Simulation summary

When TlGa3As4 (I-42m) is calculated with HSE06, the theoretical band gap E_g is 0.6 eV. When CuMgAlS3 (C2221) is calculated with HSE06, the theoretical band gap E_g is 2.7 eV. We ran an estimate of Ce³⁺'s light (PBEsol ΔSCF and a learned potential's force constants) on SrMg2Al2N4 (P4/m) and found that its Ce(III) luminescence Stokes shift (est.) is 0.17 eV and its estimated FWHM of each of the two Ce³⁺ emission bands at room temperature is 177 meV. We ran r²SCAN+rVV10 on CrGeTeO8 (C2221) and found that its net spin moment is 0.0 Bohr magnetons per atom. We ran r²SCAN+rVV10 on LiInF4 (Pbcn) and found that its compression modulus is 77 GPa. We ran r²SCAN on M-fergusonite DyTaO4 and found that its ΔE_f is -3.6 eV per atom. When interstitial He in K2SiO3 (Cmce) is calculated with r²SCAN, the Δμ_tot of the cell upon incorporation of a single He atom is 0.00 μ_B. When Tl2Cr3O12 (Pbcn) is calculated with r²SCAN+U, the G-modulus is 19 GPa and the modulus of elasticity is 50 GPa. We ran HSE06 on Sr4HfTi3O12 (P4/mnc) and found that its ΔE_f is -3.3 eV per atom. When Cr6Sb8O25 (P-1) is calculated with r²SCAN+U, the largest local moment is 2.44 μ_B, the saturation magnetisation μ_0M_s is 0.00 T and the FM stabilisation energy against the most favourable competing order is -4 meV per magnetic atom. We ran r²SCAN on Hf2BN (R-3m) and found that its average volume per atom is 12 A^3/atom. When Zn3Ga (P63/mmc) is calculated with r²SCAN, the compression modulus is 69 GPa. We ran r²SCANh on BaCa11C24 (Pm) and found that its ΔE_f is -0.1 eV per atom. When Ba2CeN2 (R-3m) is calculated with r²SCAN+rVV10, the ΔE_f is -1.0 eV per atom. We ran r²SCAN+rVV10 on ThTe3 (P21/m) and found that its theoretical density is 7.15 g/cm3, its energy above the convex hull of competing phases is -24 meV per atom and its cohesion energy is 4.61 eV per atom. Experiment gives it a density of 7.44 g/cm³ (ZrSe3 type, monoclinic, X-ray density, X-ray diffraction). We ran HSE06 on Ba4CuNiTi2O12 (C2/m) and found that its theoretical band gap E_g is 1.7 eV. When PrPa2O6 (P-3m1) is calculated with r²SCAN, the theoretical density is 9.28 g/cm3, the energy above the convex hull of competing phases is -2 meV per atom and the DOS at the Fermi level is 0.26 per eV per atom. We ran r²SCAN on Pd3Cu22Ag2Au9 (C2/m) and found that its ΔE_f is 0.0 eV per atom. We ran r²SCAN on KAcO2 (R-3m) and found that its ΔE_f is -2.8 eV per atom. When the (01-12) surface of CaZr2N3 (P-3m1) is calculated with r²SCAN, the specific surface energy is 1.3 J/m^2. When Sc2GeN (P63/mmc) is calculated with r²SCAN, the surface energy of the most stable facet and termination is 1.26 J/m^2 and the Φ (lowest-energy face, lowest-energy termination) is 3.22 eV. When B-type Nd2O3 (C2/m) is calculated with r²SCAN+U, the ΔE_f is -3.7 eV per atom. Measurements on Nd2O3 (A-type, P-3m1) find a formation enthalpy of -1809 kJ/mol. We ran an optimally tuned hybrid (PBE-based) on Ga2GeO5 (C2/c) and found that its tuned short-range Fock exchange fraction α is 27.5 % and its Wannier spread Ω of the orbital used for tuning is 0.91 Å². When Na2PtCuSn2 (Cccm) is calculated with r²SCAN, the G-modulus is 27 GPa and the modulus of elasticity is 69 GPa. We ran r²SCAN on Pd5Au4Sn(1 2 1) surface (P4/m) and found that its O adsorption energy (r2SCAN) is 1.54 eV, its E_ads of OOH (r2SCAN) is 3.83 eV and its E_ads(O) − E_ads(OOH) (r²SCAN) is -2.29 eV. We ran r²SCAN on CoMn4N4 (I4/m) and found that its average volume per atom is 9 A^3/atom. When La2CoCu2 (Cmcm) is calculated with PBEsol, the ΔE_f is -0.1 eV per atom. When LiInTe2(0 1 1) surface (Pna21) is calculated with r²SCAN, the specific surface energy is 0.3 J/m^2. When CaPb2Bi2 (R-3m) is calculated with PBEsol, the net spin moment is 0.0 Bohr magnetons per atom. When NiAsSe(1 1 0) surface (Pmn21) (no spin) is calculated with r²SCAN+rVV10, the specific surface energy is 0.7 J/m^2. When Au17InAl18S36 (Amm2) is calculated with B3LYP, the theoretical band gap E_g is 1.8 eV. We ran r²SCAN+rVV10 on NaPt3In5Ga (P-3m1) and found that its theoretical density is 9.18 g/cm3, its cohesion energy is 4.07 eV per atom and its DOS at the Fermi level is 0.416 per eV per atom.